First-principles data

compound	space group	case	expt.	theory	remark	result
tetragonal Pb4CdS3Se2	No. 107	-	-	WC	doubtful: the gap is so narrow that the bands may be crossed or inverted	calculated smallest valence-to-conduction band gap at the same k-point 0.455 eV
Hf2ZrS2Se4	P3m1	-	-	MN15	-	calculated smallest valence-to-conduction band gap at the same k-point 3.087 eV
tetragonal Be2SnGeAs4	No. 82	under biaxial strain of -1% in the (001) plane	-	WC	-	calculated smallest valence-to-conduction band gap at the same k-point 0.829 eV
tetragonal Cd4S3Se	No. 139	under uniaxial strain of +1% in the [100] direction	-	MS2	-	calculated smallest valence-to-conduction band gap at the same k-point 1.103 eV
orthorhombic Zn3S2Te	No. 44	-	-	GW (G0W0 from r²SCAN)	-	calculated smallest valence-to-conduction band gap at the same k-point 2.487 eV
tetragonal Li2CaSiSe4	No. 82	-	-	hybrid DFT (HSE06)	-	calculated smallest valence-to-conduction band gap at the same k-point 3.674 eV
orthorhombic MgZn3SeTe3	No. 25	-	-	B1WC	-	calculated smallest valence-to-conduction band gap at the same k-point 2.185 eV
rhombohedral Ga2AlBAs4	No. 160	-	-	HISS	-	calculated smallest valence-to-conduction band gap at the same k-point 1.125 eV
HfZr2TiO8	P-42m	-1% biaxial strain in the (100) plane	-	GW (G0W0 from r²SCAN)	-	calculated smallest valence-to-conduction band gap at the same k-point 5.397 eV
trigonal Si4Ge3Sn	No. 156	-	-	hybrid DFT (HSE06)	-	calculated smallest valence-to-conduction band gap at the same k-point 0.437 eV
tetragonal Tl2WO4	No. 121	-	-	rMGGAC	-	calculated smallest valence-to-conduction band gap at the same k-point 3.786 eV
orthorhombic Al4P2AsSb	No. 25	P = 1.5 GPa	-	rSCAN	-	calculated smallest valence-to-conduction band gap at the same k-point 0.983 eV
rhombohedral Bi3AlS6	No. 160	cell parameters taken from Bi3AlSe6	-	rVV10	-	calculated smallest valence-to-conduction band gap at the same k-point 0.876 eV
MgGeO3 ilmenite	-	under biaxial strain of -3% in the (10-10) plane	unstrained MgGeO3 (Pbca): optical gap 5.68 eV (polycrystal, 295 K, diffuse reflectance)	hybrid DFT (HSE06)	-	calculated smallest valence-to-conduction band gap at the same k-point 6.302 eV; strain energy 20.77 meV/atom; average in-plane stress (tensile positive) -11.88 GPa
SrCa2O3	P-3m1	-	-	DFT (LDA)	-	calculated smallest valence-to-conduction band gap at the same k-point 3.463 eV
tetragonal Cu2MgSiS4	No. 121	cell parameters taken from Cu2CdSiS4	unstrained Cu2MgSiS4 (orthorhombic, Pmn21): band gap 3.2 eV	RS-DDH	-	calculated smallest valence-to-conduction band gap at the same k-point 2.825 eV
Tl2SCl6	Immm	-	-	DFT (LDA)	-	calculated smallest valence-to-conduction band gap at the same k-point 2.234 eV
monoclinic Ga4TeSeS2	No. 8	under biaxial strain of +2% in the (100) plane	-	HSE06+D3(BJ)	-	calculated smallest valence-to-conduction band gap at the same k-point 1.237 eV; strain energy 7.026 meV/atom; average in-plane stress (tensile positive) 2.281 GPa
Cu2CdSiSSe3	Cm	+0.8% uniaxial strain along [100]	-	hybrid DFT (HSE06)	-	calculated smallest valence-to-conduction band gap at the same k-point 1.666 eV; strain energy 0.324 meV/atom; uniaxial stress (tension positive) 0.598 GPa
monoclinic CsPdCl3	No. 12	cell parameters taken from CsPdBr3	-	hybrid DFT (HSE06)	-	calculated smallest valence-to-conduction band gap at the same k-point 3.232 eV
tetragonal Sr2ScAgO4	No. 123	cell parameters taken from Ba2ScAgO4	-	DFT (LDA)	-	calculated smallest valence-to-conduction band gap at the same k-point 2.076 eV
trigonal GaAlN2	No. 156	-	-	GW (G0W0 from PBE)	-	calculated smallest valence-to-conduction band gap at the same k-point 4.285 eV
3R-GaSe	-	+1.6% strain along the [11-20] axis, no transverse cell relaxation	unstrained GaSe (R3m): band gap 2.1 eV (Photoluminescence)	HSE06+D3	-	calculated smallest valence-to-conduction band gap at the same k-point 1.723 eV; strain energy 1.674 meV/atom; uniaxial stress (tension positive) 1.610 GPa
tetragonal RbZnP	No. 129	-	-	hybrid DFT (HSE06)	-	calculated smallest valence-to-conduction band gap at the same k-point 0.868 eV
trigonal BeZnSe2	No. 156	under uniaxial strain of -4.5% in the [0001] direction	-	WC	-	calculated smallest valence-to-conduction band gap at the same k-point 2.364 eV
trigonal Na2CdS2	No. 156	-	-	hybrid DFT (HSE06)	-	calculated smallest valence-to-conduction band gap at the same k-point 2.029 eV
orthorhombic CaAgAsO4	No. 63	-	-	MS-B86bl	-	calculated smallest valence-to-conduction band gap at the same k-point 2.520 eV
monoclinic Ga2Al2As3Sb	No. 5	under biaxial strain of -3% in the (001) plane	-	r²SCAN+rVV10	-	calculated smallest valence-to-conduction band gap at the same k-point 1.117 eV
LiRhS2	P-3m1	+3% shear strain between [0001] and [1-100]	-	DFT (r2SCAN)	-	calculated smallest valence-to-conduction band gap at the same k-point 1.331 eV
rhombohedral SnSi3	No. 160	-	-	DFT (PBEsol)	doubtful: the gap is so narrow that the bands may be crossed or inverted	calculated smallest valence-to-conduction band gap at the same k-point 0.336 eV
Pb2SeTe	Pmm2	+2.4% uniaxial strain along [010], other dimensions held	unstrained PbSe0.5Te0.5 (alloy, Fm-3m): band gap 0.3 eV (300 K, optical gap)	DFT (r2SCAN)	-	calculated smallest valence-to-conduction band gap at the same k-point 0.749 eV
cubic Ba2SiGeO6	No. 225	-	-	DD-r²SCANH	-	calculated smallest valence-to-conduction band gap at the same k-point 2.569 eV